First-principles data

formula & symmetry & system & method & result & experiment \\
\hline
cubic SnTe₃O₈ & Ia3̄, No. 206 & - & r²SCAN & formation energy -1.3 eV atom⁻¹ & formation enthalpy -1642 kJ/mol (cubic, 298 K, transpiration and drop calorimetry) \\
rhombohedral CoHf₂NbS₆ & R3̄, No. 148 & - & r²SCAN & bulk modulus K 63 GPa & - \\
tetragonal Y₂Ag₇O₂Br₇Cl₂ & P4/nmm, No. 129 & - & r²SCAN & shear modulus 14 GPa; Young's modulus 39 GPa & - \\
BaMgZnGa2N4 & P2/m & - & LDA & bulk modulus K 144 GPa & - \\
TeS2O8 & C2 & - & r2SCAN+rVV10 & highest zone-centre vibrational wavenumber excluding the longitudinal-optical (LO) shift 1417 cm^-1; Raman shift of the strongest line from 120 to 400 cm⁻¹ 315 cm^-1; Raman scattering efficiency of the strongest peak in the 120–400 cm⁻¹ range 287.8 10⁻⁹ per cm and steradian; area of the dominant Raman band in the 120–400 cm⁻¹ window normalised to the whole-spectrum area 23 %; total Raman efficiency S_tot in the 120–400 cm⁻¹ window without LO lines 692.0 10⁻⁹ per cm and steradian & - \\
hexagonal ordered WSe₀.₅S₁.₅ & P6̄m2, No. 187 & - & HSE06+D3 & volume 17 A^3/atom & - \\
hexagonal Zr₅Al₃C & P6₃/mcm, No. 193 & - & r²SCAN & electrical resistivity of a square nanowire 8 nm wide at 300 K (r2SCAN, with any SOC correction) 52.2 micro-ohm cm; Drude relaxation time at 300 K (r2SCAN, with any spin-orbit correction) 3.9 fs; ρph(77 K) from Ziman's formula (r2SCAN, with any SOC correction) 21.26 micro-ohm cm; unscreened free-carrier plasma energy (r2SCAN meta-GGA, any SOC correction included) 3.49 eV; temperature coefficient of the phonon-limited resistivity at 300 K 0.351 % per K; resistivity anisotropy ρ_max/ρ_min (r2SCAN, with any spin-orbit correction) 5.69 & - \\
KGaTe2 & Cc & - & r2SCAN+rVV10 & volume 35 A^3/atom & - \\
NF3 & Pa-3 & - & a learned potential, harmonic, on a structure that the potential relaxed and DFT didn't & minimum optical mode frequency at Γ from a machine-learning force field (MLFF, imaginary modes negative) -15 cm^-1; MLIP highest zone-center phonon frequency without the non-analytical correction 1053 cm^-1; lowest phonon frequency at cell-doubling wavevectors from a machine-learning potential (negative if imaginary) -5 cm^-1; maximum phonon frequency (machine-learning potential) 1053 cm^-1 & - \\
tetragonal Mg₂Nb₂Ag₅In & P4mm, No. 99 & (001) surface plane & PBEsol & specific surface energy 1.1 J/m2 & - \\
tetragonal BeGeN₂ & P4̄m2, No. 115 & temperature: 300 & r²SCAN & lattice thermal conductivity along the most conductive direction at 300 K (BTE, r2SCAN) 140.56 W/(m·K); average lattice thermal conductivity κL at 300 K without isotope scattering (Boltzmann transport equation, r2SCAN) 160.56 W/(m·K); 4-phonon to total scattering rate ratio for heat-carrying modes (phonon BTE, r2SCAN, 300 K) 1.6 %; phonon MFP at 50% of cumulative κL at 300 K from the Boltzmann transport equation with r2SCAN 140.7 nm; phononic thermal conductivity κph parallel to the crystallographic a axis at 300 K from the BTE at the r2SCAN level 140.56 W/(m·K); κL along b at 300 K (r2SCAN, phonon BTE) 140.56 W/(m·K) & - \\
rhombohedral K₄Tl₃Pd₆Se₁₂I & R3, No. 146 & - & HSE06 & theoretical VBM–CBM gap 1.0 eV & - \\
orthorhombic Rb₂Mn₃S₄ & Ibam, No. 72 & - & r2SCAN+rVV10 & volume 24 A^3/atom & - \\
tetragonal NdPdSb₂ & P4/nmm, No. 129 & - & r²SCAN & crystallographic density Dx 8.22 g/cm3; energy relative to competing phases 20 meV per atom; DOS at the Fermi level 0.61 per eV per atom & - \\
orthorhombic Sb₂TeSe₂ & Pnma, No. 62 & - & r2SCAN+D4 & volume 31 A^3/atom & Sb2TeSe2 (R3m): volume 28.79 Å³/atom (diffraction) \\
tetragonal Hg₂GeTe₄ & I4̄, No. 82 & temperature: 600, bands: hse06, carriers: holes, doping: 19 & strained cells' levels (r2SCAN, without spin-orbit coupling) & hole deformation potential Ξh 2.7 eV & - \\